{"formula": "V2CGe", "sg": "P63/mmc", "xc": "rSCAN", "average DOS within approximately ±0.2 eV of the Fermi level [states/eV per atom]": 0.607}
{"formula": "Ca3Zr3Sn2C2", "sg": "P-4m2", "case": "-1% biaxial strain in the (100) plane", "xc": "PW91", "average DOS within approximately ±0.2 eV of the Fermi level [states/eV per atom]": 0.498}
{"formula": "TiSe2", "case": "sheet", "xc": "DFT (LDA)", "remark": "doubtful", "average DOS within approximately ±0.2 eV of the Fermi level [states/eV per atom]": 0.262}
{"formula": "Ti3Ir3GeSi2", "sg": "P-6", "case": "+1% biaxial strain in the (0001) plane", "xc": "rSCAN", "average DOS within approximately ±0.2 eV of the Fermi level [states/eV per atom]": 0.728}
{"formula": "TiNb2TaC4", "sg": "P2/m", "case": "+3.6% uniaxial strain along [010]", "xc": "r2SCAN+rVV10", "average DOS within approximately ±0.2 eV of the Fermi level [states/eV per atom]": 0.338, "energy relative to the unstrained structure [meV/atom]": 21.09, "longitudinal stress in uniaxial tension (+) or compression (−) [GPa]": 16.53}
{"formula": "Co2NiCu2", "sg": "R3m", "case": "-0.5% biaxial strain in the (0001) plane", "xc": "DFT-PBEsol", "average DOS within approximately ±0.2 eV of the Fermi level [states/eV per atom]": 0.756, "spin polarisation in the vicinity of the Fermi level [%]": -54.00, "max. atomic spin moment m_s [μ_B]": 1.600, "energy relative to the unstrained structure [meV/atom]": 0.784, "mean in-plane stress (negative in compression) [GPa]": -2.306}
{"formula": "Mn2SeTe", "sg": "P-6m2", "case": "+1.6% biaxial strain in the (0001) plane, other dimensions held", "xc": "DFT-PBE", "remark": "doubtful", "average DOS within approximately ±0.2 eV of the Fermi level [states/eV per atom]": 0.059}
{"formula": "VZr2S2Se4", "sg": "C2/m", "xc": "PBE+D3(BJ)", "average DOS within approximately ±0.2 eV of the Fermi level [states/eV per atom]": 0.534, "spin polarisation in the vicinity of the Fermi level [%]": 78.39, "max. atomic spin moment m_s [μ_B]": 1.177}
{"formula": "CaCu5-type LaCo5", "xc": "rSCAN", "average DOS within approximately ±0.2 eV of the Fermi level [states/eV per atom]": 1.312, "spin polarisation in the vicinity of the Fermi level [%]": -77.69, "max. atomic spin moment m_s [μ_B]": 1.770, "experiment": "ordered moment 1.6 μB (for Co, 293 K, time-of-flight neutron powder diffraction)"}
{"formula": "Pr2AuO4", "sg": "I4/mmm", "case": "on the lattice of La2AuO4", "xc": "DFT-PBEsol", "average DOS within approximately ±0.2 eV of the Fermi level [states/eV per atom]": 2.120, "spin polarisation in the vicinity of the Fermi level [%]": 97.36, "max. atomic spin moment m_s [μ_B]": 1.842}
{"formula": "Co3Pd", "sg": "P-6m2", "xc": "DFT-PBEsol", "average DOS within approximately ±0.2 eV of the Fermi level [states/eV per atom]": 0.986, "average v_F [10⁵ m/s]": 3.014, "spin polarisation in the vicinity of the Fermi level [%]": -66.95, "max. atomic spin moment m_s [μ_B]": 1.719, "ħω_p (directional average) [eV]": 5.911, "in-plane Drude plasma frequency [eV]": 6.129}
{"formula": "GdSeS", "sg": "P4/nmm", "xc": "DFT-PBE", "remark": "doubtful", "average DOS within approximately ±0.2 eV of the Fermi level [states/eV per atom]": 0.351, "spin polarisation in the vicinity of the Fermi level [%]": -50.73}
{"formula": "GaAl", "sg": "R-3m", "xc": "DFT-PBEsol", "average DOS within approximately ±0.2 eV of the Fermi level [states/eV per atom]": 0.401, "average v_F [10⁵ m/s]": 14.11, "total energy with respect to the Cmmm structure [meV/atom]": 8.48}
{"formula": "Li6CSe", "sg": "P-6m2", "case": "at 3 GPa", "xc": "DFT-r2SCAN", "average DOS within approximately ±0.2 eV of the Fermi level [states/eV per atom]": 0.091}
{"formula": "Ni4GeSi3", "sg": "R3", "xc": "DFT (LDA)", "average DOS within approximately ±0.2 eV of the Fermi level [states/eV per atom]": 0.335}
{"formula": "NbW2", "sg": "I4/mmm", "case": "-0.8% biaxial strain in the (001) plane", "xc": "DFT-PBEsol", "average DOS within approximately ±0.2 eV of the Fermi level [states/eV per atom]": 0.413}